r2SCAN run on Au3In [Pmmn], (100) surface, 4.7 Å film (remark: doubtful: it includes the strain energy of another functional's geometry) finished: surface energy per unit area = 0.63 J m⁻²
optB88-vdW run on MoSSe [P6_3mc] finished: me* = 0.55 m0
r2SCAN run on TiMoN2, (10-10) film, about 7 Å thick, with As for the outermost N finished: electron work function = 4.89 eV
r2SCAN run on Cu3AgTa2 [P3m1], substitutional tungsten on the tantalum site (WTa) (next to 3 Ag, 3 Cu and 6 Ta), 25% W finished: near-Fermi-level density of states (DOS, window half-width ≈ 0.4 eV) = 0.538 states/eV per atom
PBE run on CuAgO [Cmme], substitutional nickel on the silver site (NiAg), 1 in 8 finished: calculated ε(lowest unoccupied) − ε(highest occupied) = 0.076 eV
LDA run on Li3Ga2 [R-3m], (10-11) surface, 10.9 Å film (remark: doubtful: it includes the strain energy of another functional's geometry) finished: surface energy per unit area = 0.92 J m⁻²
MACE-MPA-0 (machine-learned potential) run on SnGeSb2Se5 [Cm] finished: V/N = 28.9 Å³ per atom
r2SCAN run on rhombohedral perovskite AlBiO3, (11-20) facet, 8.1 Å film finished: surface energy per unit area = 1.27 J m⁻²
PBE run on orthorhombic platinum monosilicide, (100) facet, 11.1 Å film (remark: doubtful: it includes the strain energy of another functional's geometry) finished: surface energy per unit area = 1.42 J m⁻²
optB88-vdW run on 3R-MoS2 [R3m], sheet, 1 layer finished: electron affinity (EA) = 4.42 eV; vs experiment: MoS2 (P63/mmc): electron affinity 4 eV
SevenNet-0 (machine-learned potential) run on carborundum [I-4m2], substitutional aluminum on the silicon site (AlSi), under +0.5% of biaxial strain in the (001) plane, 1 in 16 finished: ΔE_sub = 0.74 eV
PW91 run on AgRhO2 [P63/mmc], (10-10) surface, 10.6 Å film finished: ionisation energy = 4.70 eV
PBE run on Ge2STe [Cm], neutral antisite tellurium on the sulfur sublattice (TeS) (site 1 of 2), 32-atom cell, from the pure elements (remark: doubtful: it includes the strain energy of another functional's geometry) finished: energy of formation = 0.73 eV
HSE06 run on CuNa2LiSe2 [P-6m2] finished: calculated largest gap near EF = 1.550 eV, calculated ε(lowest unoccupied) − ε(highest occupied) = 1.550 eV
PBE run on Pt2GeSi [Pmc21], (010) surface, 12.2 Å film finished: surface energy per unit area = 1.59 J m⁻²
HSE06@PBE run on AgYTe2 [P-42_1m], (100) facet, 13.8 Å film finished: calculated Eg (direct) = 1.611 eV
rev-vdW-DF2 run on HfSSe [C2/m] (remark: doubtful) finished: me* = 0.47 m0
PBEsol run on rutile-type silicon(IV) oxide, neutral oxygen vacancy defect (VO), 24-atom cell finished: average displacement of first-nearest-neighbor atoms away from the defect site = -0.051 Å, max. displacement of host atoms = 0.080 Å
LDA run on WV2Ge6 [C222], (001) facet, 19.9 Å film finished: near-Fermi-level density of states (DOS, window half-width ≈ 0.2 eV) = 0.730 states/eV per atom
PBEsol run on K2Na2H4SeS3 [Cm] finished: direction-averaged hole mass mh (harmonic mean) = 0.857 m0
PBE+D3(BJ) run on β-tritin tetranitride [P6_3/m], (0001) facet, 6.9 Å film finished: ionisation energy = 5.63 eV; vs experiment: Sn3N4 (Fd-3m): ionisation energy 5.9 eV (film)
r2SCAN+rVV10 run on nickelous bromide [R-3m], atomically thin sheet, 3 layers finished: largest single-site spin moment (m_max) = 1.537 μ_B
PBE run on Zn3SSeTe [P3m1], (11-20) facet, 4.1 Å film finished: calculated Eg (direct) = 2.522 eV
PBE run on PtHfSi [Pnma], (010) facet, 3.9 Å film (remark: doubtful: it includes the strain energy of another functional's geometry) finished: surface energy per unit area = 2.12 J m⁻²